[optB88-vdW] TaMo3S7Se in Cm: density of states within about 0.4 eV of the Fermi level = 0.280 states/eV per atom
[PBEsol+DMFT] Sr2LuFeO6 in No. 225: largest lasting moment of a d shell in the paramagnet = 2.901 μB, largest instantaneous moment of a d shell = 3.158 μB
[DFT-HSE06] Sc3InAl2N6 in No. 38, uniaxial strain ∥ [010]: -2.4%: longest distance from N to its first shell of neighbours = 2.376 Å, mean transverse strain = 0.665 %
[optPBE-vdW] CoPt in No. 38 (remark: doubtful: it includes the strain energy of another functional's geometry): energy of formation = -0.04 eV/atom; vs experimental value: CoPt (P4/mmm): formation enthalpy = -25 kJ/mol, or -0.13 eV/atom (thermochemical compilation)
[optPBE-vdW] Au2In in No. 62: density of states within about 0.4 eV of the Fermi level = 0.288 states/eV per atom
[DFT-HSE06] lithium nickel dioxide in No. 141: calculated band gap = 0.00 eV; vs experimental value: LiNiO2 (R-3m): band gap = 0.4 eV (powder)
[optB88-vdW] Ti5Al2C3 MAX phase, (11-20) biaxial strain, ε = -2%: density of states within about 0.2 eV of the Fermi level = 0.333 states/eV per atom
[HSEsol] C2H4N4 in No. 14, under an applied pressure of 1 GPa: mean electron mass = 1.22 m_e
[revTPSS] Y2ScAlN4 in No. 25 (remark: doubtful: it includes the strain energy of another functional's geometry): energy of formation = -1.55 eV/atom
[DFT-HSE06] RbGdSeS in No. 10, fixed CsGdSeS cell: net moment = 1.75 μB/atom
[DFT-r2SCAN] Lu3FeO6 in No. 36, fixed La3FeO6 cell: mean distance to the nearest neighbour = 2.102 Å, mean distance from the Lu site to its 7 nearest neighbours = 2.506 Å
[vdW-DF-cx] Hf2ZrTiSe8 in No. 12: energy of formation = -1.34 eV/atom
[GFN1-xTB (tight binding)] RhPd8 in I4/mmm (remark: without LO-TO splitting): top optical phonon = 164 cm-1
[DFT-HSE06] Mg2HgZn2S5 in No. 119, fixed Mg2HgZn2Se5 cell: calculated smallest direct gap = 2.075 eV
[DFT-r2SCAN] InGaP2 in No. 156, (0001) biaxial strain, ε = +3%: calculated band gap = 0.56 eV; vs experimental value: unstrained Ga0.5In0.5P (alloy, F-43m): band gap = 1.98 eV
[PBEsol+DMFT] Co5Al4 in No. 139, under biaxial strain of -4.5% in the (001) plane, other dimensions fixed: largest lasting moment of a d shell in the paramagnet = 0.305 μB, largest instantaneous moment of a d shell = 1.384 μB, mass enhancement of the quasiparticles = 1.574
[MACE-MPA-0+D3(BJ) (machine-learned potential)] alpha2-trititanium aluminide, under biaxial strain of +1% in the (11-20) plane, other dimensions fixed: energy relative to the unstrained cell = 3.406 meV/atom, mean in-plane stress, positive in tension = 3.331 GPa
[TM] Ni8AuInSn2 in No. 156 (remark: doubtful: it includes the strain energy of another functional's geometry): energy of formation = -0.11 eV/atom
[DFT (LDA)] YCoIn5 in No. 123, uniaxial strain ∥ [001]: +2.4%: volume = 21.0 Å³/atom
[optPBE-vdW] K2CaTiSe4 in No. 10: energy of formation = -1.44 eV/atom
[G0W0+BSE] BaWO4 in I41/amd: binding energy of the lowest direct exciton = 2.013 eV, energy of the lowest bright exciton = 5.407 eV, refractive index at 589 nm with excitons = 1.765; vs experimental value: BaWO4 (tetragonal, I41/a): refractive index = 1.84 (at 1064 nm)
[DFT-HSE06] Co2NiAl in Fm-3m: net moment = 0.76 μB/atom
[DFT (LDA)] Ti7Bi in No. 139: density of states within about 0.2 eV of the Fermi level = 1.408 states/eV per atom
[DFT-r2SCAN] Cs2CaMn2Te4 in No. 12, (010) biaxial strain, ε = +0.8%: largest spin moment on one atom = 4.315 μB, energy relative to the unstrained cell = 0.469 meV/atom, mean in-plane stress, positive in tension = 0.301 GPa
[DFT-r2SCAN] In3P2Sb in I4/mmm, at 3 GPa: volume = 22.5 Å³/atom
[DFT-r2SCAN] Mn2Fe3Pt2Ni in Pmm2, at 9 GPa (remark: not the ground state): net moment = 2.26 μB/atom
[DFT-PBEsol] Sc6Mn3AlGa2C3 in No. 12: volume = 14.8 Å³/atom
[DFT-HSE06] Li2PbI4 in No. 74: energy of formation = -1.08 eV/atom
[LAK] Ti4RuAu in No. 123 (remark: doubtful: it includes the strain energy of another functional's geometry): energy of formation = -0.43 eV/atom
[mBEEF] YNiAl4Ge2 in No. 166: density of states within about 0.2 eV of the Fermi level = 0.166 states/eV per atom
[DFT-r2SCAN] MgSnP2O8 in C2/m, +0.5% biaxial strain in the (010) plane (remark: doubtful): hole mass (harmonic mean over directions) = 2.050 m_e
[DFT-r2SCAN] Mn4Fe2PbGa in No. 115 (remark: not the ground state): density of states within about 0.2 eV of the Fermi level = 0.624 states/eV per atom, spin polarisation near the Fermi level = -45.47 %, largest spin moment on one atom = 3.431 μB